DFT results

Calculations on a neutral Te vacancy (next to 1 Cd, 1 Mg and 2 Zn) in Mg₂CdZnTe₄ (Pm) (32-site supercell) with PBEsol yield a mean outward shift of the defect site's first shell of neighbours of -0.041 Å and a largest shift of a host atom of 1.345 Å.
With SevenNet-0+D3(BJ) (machine-learned potential), we obtain for a neutral H interstitial in K4PtGeF12 (P-3m1) (36-atom cell, from the pure elements) a defect formation energy of -0.61 eV.
With PBEsol, we obtain for TiO₂ (P4₂/nmc) a lattice constant a of 3.368 Å, a lattice constant c of 5.117 Å, a density of 4.569 g/cm³, a mean distance to the nearest neighbour of 1.893 Å and a mean distance from Ti to its 4 nearest neighbours of 1.893 Å. When TiO2 (rutile, P42/mnm) is measured, the density is 4.24 g/cm³.
Calculations on neutral interstitial O in TaNb₂N₃ (P6̄m2) (+1.5% biaxial strain in the (0001) plane, 24-atom supercell) with PBEsol yield a largest shift of a host atom of 0.121 Å.
With r2SCAN, we obtain for the (110) surface of VTaC2 (P4/mmm) (4.4 Å film) a density of states within about 0.2 eV of the Fermi level of 0.463 states/eV per atom.
With PBE, we obtain for a (1 1 0) slab of thortveitite-type Cd₂As₂O₇ (16.7 Å thick film) a surface energy of 0.35 J/m2.
With PET-MAD-S 1.6 (machine-learned potential), we obtain for PtCuAl₄ (I422) a volume of 15.3 Å³/atom.
Calculations on LaN₃O₆ (R3m) with HSE06 yield a theoretical widest gap near the Fermi level of 4.133 eV and a theoretical gap between filled and empty levels of 4.133 eV.
Calculations on a sheet of Sb2SeTe2 (R3m) (3 layers) with HSE03 yield a theoretical band gap of 0.29 eV. In the lab, bulk Sb2SeTe2 (R-3m) shows a band gap of 0.34 eV (296 K, optical transmission).
Calculations on a (1 1 0) slab of CoNi₄Al₅ (P4/m) (9.1 Å thick film) with PBE yield a net moment of 0.01 μB/atom.
With PBE, we obtain for a neutral P vacancy (site 4 of 5) in In2Al3P5 (Cm) (30-atom cell, from the pure elements) (remark: doubtful: it includes the strain energy of another functional's geometry) a defect formation energy of 1.94 eV.
Calculations on a neutral Se-on-Cd antisite (site 1 of 3) in CdZnSSe (Cm) (36-atom cell, μi = μi(pure element)) with PBE yield a defect formation energy of 2.72 eV.
Calculations on a (1 0 0) slab of PtNiSi₂ (Pmn2₁) (7.0 Å thick film) with revPBE (remark: doubtful: it includes the strain energy of another functional's geometry) yield a surface energy of 1.62 J/m2.
With PBE, we obtain for IrPd₂ (Cmmm) a theoretical band gap of 0.00 eV.
Calculations on a neutral Ti vacancy in Hf2ZrTiN4 (P2/m) (32-atom cell, from the pure elements) with SevenNet-0 (machine-learned potential) yield a defect formation energy of 2.54 eV.
With PBEsol, we obtain for SrPtZnGa (R3m) an elastic Debye temperature of 224.6 K.